{"formula": "Ta8W", "sg": "I4/mmm", "case": "neutral point defect V_Ta (8-fold site), 27-atom supercell", "xc": "PBEsol", "DOS within ~0.4 eV of EF [states/eV per atom]": 1.166}
{"formula": "MgRh2PdB", "sg": "P4/mmm", "case": "neutral point defect Mg_Rh, 30-atom supercell", "xc": "HSE03", "DOS within ~0.4 eV of EF [states/eV per atom]": 0.464}
{"formula": "Na2MnSnO4", "sg": "P2/m", "case": "neutral H interstitial, 32-atom cell", "xc": "PBEsol+DMFT", "largest screened d-shell local moment in the paramagnetic phase [μB]": 4.850, "max. d-shell μ_inst [μB]": 4.864}
{"formula": "La3Rh2In3", "sg": "P-1", "case": "neutral point defect V_In (3-fold site), 32-atom supercell", "xc": "HSE06", "DOS within ~0.4 eV of EF [states/eV per atom]": 0.420}
{"formula": "LaGe2NbO8", "sg": "I-4", "case": "Y substituting for La, 1 in 4", "xc": "SCAN+rVV10", "calculated largest gap near EF [eV]": 3.066, "calculated ε(lowest unoccupied) − ε(highest occupied) [eV]": 3.066}
{"formula": "Cs2AgNbSe4", "sg": "C2/c", "case": "point defect Sb_Se, 1 in every 16 substituted", "xc": "DD-r²SCANH", "calculated largest gap near EF [eV]": 1.889, "calculated ε(lowest unoccupied) − ε(highest occupied) [eV]": 1.889, "total magnetization of the cell [μB]": 1, "largest local magnetic moment (spin contribution) [μB]": 0.486}
{"formula": "Ag2Si4Bi5As", "sg": "P1", "xc": "r2SCAN", "V/N [Å^3/atom]": 30}
{"formula": "Ag5Se", "sg": "P-62m", "case": "neutral point defect V_Ag (next to 10 Ag and 2 Se), 36-atom host supercell, Ag-rich regime", "xc": "LDA", "remark": "doubtful: it includes the strain energy of another functional's geometry", "defect formation enthalpy ΔHf [eV]": 0.9}
{"formula": "AuIn2", "sg": "I4/mcm", "xc": "HSE03", "V/N [Å^3/atom]": 22, "experiment": "AuIn2 (Fm-3m): volume 22.91 Å³/atom (diffraction)"}
{"formula": "YGa2AlN4", "sg": "Pmm2", "xc": "HSE06", "calculated largest gap near EF [eV]": 2.815, "calculated ε(lowest unoccupied) − ε(highest occupied) [eV]": 2.815}
{"formula": "Pd2TeSe6", "sg": "P-31m", "xc": "PBEsol", "DOS within ~0.4 eV of EF [states/eV per atom]": 0.480}
{"formula": "HfPt2", "case": "(101) slab, ~13 Å slab cut parallel to {301} of the tetragonal parent structure, with Cu occupying the outermost Pt sites", "xc": "PBEsol", "WF [eV]": 4.3}
{"formula": "Cu7GaAl4", "sg": "P-1", "xc": "r2SCAN", "DOS within ~0.4 eV of EF [states/eV per atom]": 0.211}
{"formula": "Al2PSb", "sg": "Pmc21", "xc": "HSE06", "a [Å]": 4.095, "b [Å]": 7.110, "c lattice constant [Å]": 6.740, "crystal density [g/cm³]": 3.499, "⟨dNN⟩ [Å]": 2.449, "shortest nearest-neighbor distance [Å]": 2.378}
{"formula": "YPdBC", "case": "(100) film, about 9 Å thick (on the ordered crystal's own axes), with Cu for the outermost Pd", "xc": "r2SCAN", "WF [eV]": 3.4}
{"formula": "Pd4As", "sg": "P-42_1c", "case": "(001) face, 8.5 Å thin film", "xc": "PBEsol", "specific surface energy [J/m²]": 1.7}